Formula; Symmetry; System; Functional; Mean atomic volume [Å^3/atom]; observed
TlCs₄Br₅; I4, no. 79; -; r2SCAN; 46.6; -
AgAsO₃; C2/m, no. 12; -; r2SCAN; 12.2; AgAsO3 (Pca21): volume = 13.57 Å³/atom (diffraction)
ordered Cd₀.₆Mg₀.₄S₀.₈Se₀.₂; R3m, no. 160; -; SG4; 24.5; -
ordered In₀.₄Ga₀.₆P₀.₄As₀.₆; Imm2, no. 44; -; optPBE-vdW; 25.1; -
TaWNi; Ima2; -; r2SCAN; 14.7; -
Cd₂OTe; I4̄2d, no. 122; +3% biaxial strain in the (001) plane; PET-OMat-S (machine-learned potential); 24.9; -
ordered Mg₀.₇₅Zn₀.₂₅O; Pm3̄m, no. 221; -; LDA; 9.2; -
Al₄Cu₃W; Cmmm, no. 65; -; HSE06; 13.7; -
TaNO; I4₁md, no. 109; -1.5% biaxial strain in the (001) plane; LC-ωPBE; 12.7; unstrained TaNO (P21/c): volume = 10.66 Å³/atom (diffraction)
IrRbAgKH₆; F4̄3m, no. 216; -; PBEsol; 13.3; -
YAcNa₂S₄; P2/m, no. 10; at 6 GPa; MS-PBEl; 22.7; -
Zn₂CuNb; Cmmm, no. 65; -; r²SCAN+SOC; 14.2; -
KRhF6; R-3; -; mBEEF; 15.8; -
YMgTlCl₆; P312, no. 149; -; LDA; 27.2; -
MgZn4Se5; I-4m2; -4.5% biaxial strain in the (001) plane; LDA; 21.7; -
TlRb₂NaI₆; R3̄, no. 148; -; vdW-DF3-opt1; 41.4; -
ordered Ag₂ZnIn₀.₅Ga₀.₅; Cmmm, no. 65; +0.75% uniaxial strain along [001]; HSE06; 17.5; -
CTe2; R-3c; -; r²SCAN+D3(BJ); 34.6; -
TaSi2; Cmcm; -; MS-PBEl; 14.9; TaSi2 (P6422): volume = 14.47 Å³/atom (diffraction)
ZnGaFe₄; P1̄, no. 2; -; MACE-MPA-0 (machine-learned potential); 12.6; -
BaInAl2Ge; Imm2; -; HSEsol; 24.1; -
Ca2MgTeO6; C2/m; -; PBEsol; 11.7; -
CdGaAsS; R3m; -; SOGGA11-X; 24.2; -
V2Zn5Pt; C222; -; r2SCAN; 14.2; -